Simulation summary

* AlS, 2D form: DFT (LDA) electron affinity 4.23 eV
* In4PAs2Sb (Pmm2): PBE+D3(BJ) computed gap between filled and empty levels 0.000 eV
* monoclinic HfSSe (P2/m), neutral missing hafnium atom (VHf) (next to 2 S and 4 Se), 24-atom cell: PBE+D3(BJ) (remark: doubtful: the moment doesn't fit the electron count, so bands are partly filled on this k-mesh) net spin moment of the cell 1.182 μB, largest spin moment on one atom 0.119 μB
* orthorhombic Ge2Si4Ta3 (001) (C222), 6.6 Å film: DFT-PBEsol surface energy 2.62 J/m2
* trigonal ordered ZnSe0.75Te0.25 (P3m1): DFT-PBEsol energy of formation -0.57 eV/atom
* tetragonal NbO4V (100) (P-421m), 9.4 Å film: DFT (LDA) net moment 0.33 μB/atom
* cubic FeTa (Pm-3m): DFT-r2SCAN Poisson's ratio (Hill average) 0.322, longitudinal speed of sound in a polycrystal 4.817 km/s, transverse speed of sound in a polycrystal 2.470 km/s, elastic Debye temperature 338.0 K
* BiSb3Te6, P substituting for Te (site 5 of 6) in a sheet, 1 in 12: DFT-PBEsol lattice constant a 4.200 Å, lattice constant b 7.286 Å, height between the outermost atoms 7.513 Å, mean distance from the doped site to its 3 nearest neighbours 2.676 Å, change in area per atom -2.730 %
* monoclinic CHf3N2 (C2/m), phosphorus dopant on a carbon site (PC), 1 in 5: DFT-r2SCAN lattice constant a 5.650 Å, lattice constant b 9.777 Å, lattice constant c 3.262 Å, mean distance from the doped site to its 6 nearest neighbours 2.433 Å, change in volume per atom 2.912 %
* CuPt-ordered In0.5Ga0.5Sb (11-20) (R3m), 6.8 Å film: PET-MAD-S 1.6+D3(BJ) (machine-learned potential) surface energy 0.62 J/m2
* tetragonal N2ScY (100) (P4/nmm), 5.0 Å film: DFT-r2SCAN surface energy 2.83 J/m2
* trigonal ordered Sc0.5Ga0.5N (11-20) (P3m1), 10.2 Å film: DFT-PBEsol (remark: doubtful: it includes the strain energy of another functional's geometry) surface energy 1.49 J/m2
* Co5Os (R32): DFT-PBEsol (remark: doubtful) energy of mixing from Os and Co in the P63/mmc structure 62.55 meV/atom
* fluorite-type NiSi2, neutral missing nickel atom (VNi), 24-atom cell, Si-rich: DFT-r2SCAN defect formation energy 1.45 eV
* tetragonal Co2RhTa (P4/mmm): AM05 density of states within about 0.4 eV of the Fermi level 0.965 states/eV per atom
* ZrTiSe4 (P2/m), sheet, 1 layer: DFT (LDA) cleavage energy 0.27 J/m2
* rhombohedral MgNSe3 (R-3), 2D form, 1 layer: PET-OMat-S (machine-learned potential) (remark: doubtful: it includes the strain energy of another functional's geometry) energy of formation 0.04 eV/atom
* ZrTa4C5 (C2/m), Ti substituting for Ta (site 2 of 2), 1 in 12: DFT-r2SCAN substitution energy -0.90 eV
* CdCl2-type CoCl2 (R-3m), sheet, 4 layers: rev-vdW-DF2 (remark: doubtful: the gap is so narrow that the bands may be crossed or inverted) computed band gap 0.09 eV; vs expt.: CoCl2 (R-3m): band gap 3.9 eV (film, 1 layer, scanning tunnelling spectroscopy at low temperature)
* arsenopyrite-type RuSbTe (P21/c): DFT-PBEsol computed smallest direct gap 0.770 eV; vs expt.: band gap 0.5 eV
* monoclinic ordered BiSbTe0.5S2.5 (Cm): PBE+D3(BJ) computed band gap 0.31 eV
* cubic Cl6CsKSn (110) (F-43m), 14.9 Å film: WC electron affinity 4.66 eV
* Li3PSe4 (I-42m): PET-OMat-S+D3(BJ) (machine-learned potential) energy of formation -0.77 eV/atom
* trigonal GaN3Sc2 (10-10) (P-3m1), 10.9 Å film: DFT-PBE mean distance to the nearest neighbour 2.066 Å, distance between the film's outermost nuclei 9.839 Å, shortest distance between two atoms 1.909 Å